{"compound": "TlCuTe2", "space_group": "I-42d", "system": "(001) surface", "method": "DFT (r2SCAN)", "remark": "on the Te side of (001), nearest to Te", "activation barrier Ea for dissociative adsorption of H2(g) calculated with the r2SCAN functional [eV]": 0.79, "H2 dissociation TS energy (r2SCAN) [eV]": 0.79}
{"compound": "Ga1 Na1 Te2", "space_group": "#140", "system": "(100) face", "method": "DFT (r2SCAN)", "surface energy σ [J/m2]": 0.17}
{"compound": "Ruddlesden-Popper Ba2ZrO4", "space_group": "#139", "method": "an optimally tuned hybrid (PBE-based, with a spin-orbit correction)", "calculated Eg,dir − Eg,fund (OT hybrid functional) [eV]": 0.16}
{"compound": "As4 Sn1 Sr4", "space_group": "#218", "method": "r2SCAN+rVV10", "minimum surface energy among terminations of the (001) plane [J/m2]": 0.592}
{"compound": "AsSe2", "space_group": "C2/m", "method": "r2SCAN+rVV10", "remark": "no self-trapped carrier was found", "EST(h⁺) [eV]": 0.00}
{"compound": "Hf1 Li2 S1 Se2", "space_group": "#71", "method": "r2SCAN+rVV10, harmonic", "lowest Γ-point optical phonon frequency (r2SCAN, negative if imaginary) [cm-1]": -10, "r2SCAN wavenumber of the highest optical mode at Γ excluding the non-analytical term [cm-1]": 356, "r2SCAN frequency of the softest cell-doubling mode (imaginary shown as negative) [cm-1]": -13, "r2SCAN most negative phonon frequency (0 if no imaginary modes) [cm-1]": -13, "r²SCAN maximum phonon frequency ω_max [cm-1]": 429}
{"compound": "cubic SrTiO3", "method": "r2SCAN, without spin-orbit coupling, over all directions", "electron band mass [m_e]": 0.69, "observed": "electron mass = 1.5 mₑ (a cyclotron mass, at a low temperature, by quantum oscillations, on electron-doped single crystals)"}
{"compound": "Ga1 Hf3 N1", "space_group": "#63", "system": "(010) face", "method": "the study of adsorption in HSE06 (starting from r2SCAN's structures)", "Ead of H using HSE06 [eV]": -1.233}
{"compound": "Ca1 F6 Zn2", "space_group": "#60", "system": "ion: Mn2+", "method": "a hybrid's calculation of manganese's light (HSE06 ΔSCF on r2SCAN+U's structure, scaled to measurement)", "Mn²⁺ emission energy [eV]": 2.324}
{"compound": "Fe1 O6 Sr1 Te1", "space_group": "#5", "system": "(001) face", "method": "r2SCAN+U", "energy change upon H2O adsorption on a metal or metalloid ion [eV]": -1.14, "energy change upon NH3 adsorption on a metal or metalloid ion [eV]": -0.55, "adsorption energy difference (H2O minus NH3) at a metal or metalloid cation site [eV]": -0.58}
{"compound": "NaCl-type SmBi", "method": "r2SCAN+rVV10", "mass density [g/cm3]": 9.16, "energy above the lowest-energy combination of other phases [meV per atom]": -248, "density of states at the Fermi energy [per eV per atom]": 0.12}
{"compound": "Fe1 Ir2", "space_group": "#71", "system": "isolated Bi solute atom", "method": "DFT (r2SCAN)", "dilute heat of solution of Bi [eV]": 2.02, "Bi solution enthalpy at saturation [eV]": 2.10, "relaxation volume of the Bi solute [Å3]": 9.7}
{"compound": "ZnSn(BO3)2", "space_group": "R-3", "method": "DFT (r2SCAN)", "elastic shear modulus [GPa]": 77, "E [GPa]": 202}
{"compound": "TiCuSi", "space_group": "Pnma", "method": "DFT (r2SCAN)", "mean atomic volume [Å^3/atom]": 13.6}
{"compound": "Cd8 Rh1 Te12 Zn3", "space_group": "#1", "method": "r2SCAN+rVV10", "largest atom-resolved magnetic moment [μ_B]": 1.45, "net magnetization [T]": 0.00, "FM stabilisation energy against the most favourable competing order [meV per magnetic atom]": -34}
{"compound": "Ti8CN7", "space_group": "Fm-3m", "method": "DFT (r2SCAN)", "net magnetic moment μ [μB per atom]": 0.00}
{"compound": "BiZr4Te3", "space_group": "P-6m2", "system": "(10-14) surface", "method": "r2SCAN+D4", "surface energy σ [J/m2]": 1.12}
{"compound": "Rh3Sn7", "space_group": "Im-3m", "system": "(111) surface", "method": "RPBE", "remark": "on (111), next to Rh", "RPBE activation energy for H2 dissociation from the gas phase [eV]": 1.07, "RPBE energy of the H2 dissociation transition state relative to the gas-phase molecule and clean surface [eV]": 1.07, "final-state energy EFS for H2 dissociation (adjacent fragments, RPBE) [eV]": 0.71}
{"compound": "Zr4SiAs", "space_group": "P4/mcc", "method": "DFT (r2SCAN)", "mean atomic volume [Å^3/atom]": 19.6}
{"compound": "Ga1 Lu2 Ni2", "space_group": "#71", "method": "DFT (PBEsol)", "mean atomic volume [Å^3/atom]": 16.9}
{"compound": "Be2 Mg1 Zr2", "space_group": "#127", "method": "DFT (r2SCAN)", "elastic shear modulus [GPa]": 60, "E [GPa]": 150}
{"compound": "Fe7 N2 Pt1", "space_group": "#225", "method": "DFT (r2SCAN)", "mean atomic volume [Å^3/atom]": 11.2}
{"compound": "Co14 Pt1", "space_group": "#136", "method": "DFT (r2SCAN)", "mean atomic volume [Å^3/atom]": 11.3}
{"compound": "Mg6 Zn7", "space_group": "#166", "system": "interstitial O atom (O(i))", "method": "DFT (r2SCAN)", "binding energy for single-O insertion [eV]": 4.43, "V(host + one O atom) − V(host) [Å3]": 6.9, "total magnetic moment of the cell with one extra O atom relative to the pristine cell [μ_B]": 0.00}